Simulation summary

Calculations on Y₃Ta₂N₅O₂ (space group I4/mmm) (pressure: 15 GPa) with hybrid DFT (HSE06) yield a volume change of -5.813 %. With r2SCAN0, we obtain for Cl (space group Fmmm) a calculated energy band gap of 4.42 eV. Experiment gives C10H10Cl4N2Pt (C2/m) at ambient pressure a volume of 11.74 Å³/atom (173 K, diffraction). Calculations on C₁₀H₁₀Cl₄N₂Pt (space group C2/m) (pressure: 3 GPa) with r2SCAN+rVV10 yield a volume per atom of 10.2 Å³ per atom. Calculations on CrRh4NiAl2 (space group P4/mmm) with DFT (r2SCAN) (remark: doubtful) yield a formation energy per atom of -0.61 eV per atom. Calculations on SnPt₂S₂Se₄ (space group P3m1) with r2SCAN+D3(BJ) yield a volume per atom of 21.8 Å³ per atom. Calculations on Nb3Pd4Si4 (space group Immm) (on the lattice of Zr3Pd4Si4) with DFT (r2SCAN) yield a calculated energy band gap of 0.00 eV. Calculations on GeAs₂O₇ (space group P6₃/m) with SevenNet-0+D3(BJ) (machine-learned potential) yield a volume per atom of 13.9 Å³ per atom. With DFT (PBEsol), we obtain for Cd₇BeSeTe₇ (space group R3m) a volume per atom of 31.9 Å³ per atom. With DD-RSH-CAM, we obtain for Mg6TiSe8 (space group Fm-3m) an E_onset (α = 10 μm⁻¹) of 2.492 eV, a reflectance (589 nm) of 22.87 %, an index of refraction at 589 nm of 2.833, a k at 589 nm of 0.000, an index of refraction at 193 nm of 2.833 and a k at 193 nm of 0.907. With SOGGA11, we obtain for YSc₂AlN₄ (space group Cm) a volume per atom of 11.5 Å³ per atom. With DFT (r2SCAN), we obtain for LaAgIn₄Ga₂ (space group P4/mmm) a DOS within ~0.2 eV of EF of 0.270 states/eV per atom. Calculations on Sb₂Ga₃As₅ (space group Imm2) with r2SCANh yield a calculated energy band gap of 1.20 eV. Calculations on NaCaScF₆ (space group P3) (in the NaCaYF₆ lattice) with DD-r2SCANH yield a calculated smallest direct gap of 11.72 eV. With DFT (r2SCAN), we obtain for Ti6CoGa2 (space group P-62m) a volume per atom of 15.8 Å³ per atom. Calculations on Sn₂Re₂Se₅Te₃ (space group P3m1) (pressure: 4 GPa) with r2SCAN+rVV10 yield a volume per atom of 23.2 Å³ per atom. With HSE12s, we obtain for SrIn (space group R-3m) (started as CuPt type) a DOS within ~0.2 eV of EF of 0.751 states/eV per atom, a mean magnitude of the group velocity on the Fermi surface of 5.396 10⁵ m/s, a Hill-averaged shear modulus GH of 8.41 GPa, an isotropic Young's modulus in the Voigt–Reuss–Hill (VRH) scheme of 22.50 GPa, a single-crystal elastic constant C11 of 32.49 GPa and a single-crystal elastic constant C12 of 14.96 GPa. With hybrid DFT (HSE06), we obtain for Cs₃TaS₄ (space group I4̄2m) a calculated energy band gap of 3.66 eV. With hybrid DFT (HSE06), we obtain for Ba2SnIn (space group Cm) (remark: doubtful: it includes the strain energy of another functional's geometry) a formation energy per atom of -0.51 eV per atom. Experimentally, Sr2NiWO6 (I4/m) has an ordered moment of 1.9 μB (for Ni, give or take 0.2, at 1.5 K, by neutron diffraction, on a powder). With DFT (r2SCAN), we obtain for double perovskite Sr₂NiWO₆ (space group I4/m) (+1% [001] uniaxial strain) a largest local spin magnetic moment μ_spin of 1.688 Bohr magnetons. With DFT (LDA), we obtain for Fe₂Rh₅Cu (space group I4/mmm) a DOS within ~0.4 eV of EF of 1.312 states/eV per atom and a largest local spin magnetic moment μ_spin of 2.563 Bohr magnetons. With PBEsol+DMFT, we obtain for Fe7Ni (space group Pmmm) a largest lasting magnetic moment of any d shell in the paramagnetic regime of 2.191 Bohr magnetons and a largest unscreened (instantaneous) d-shell local moment of 2.556 Bohr magnetons. Calculations on Y₄Au₂InGa (space group R3̄m) with MS0 yield a DOS within ~0.2 eV of EF of 0.521 states/eV per atom. Calculations on PtV₂S₆ (space group C2/m) (+1% [010] uniaxial strain) with r2SCAN+D3(BJ) yield a volume per atom of 17.5 Å³ per atom. With mBEEF, we obtain for Rh₃Tl₄ (space group R3̄m) a calculated energy band gap of 0.00 eV.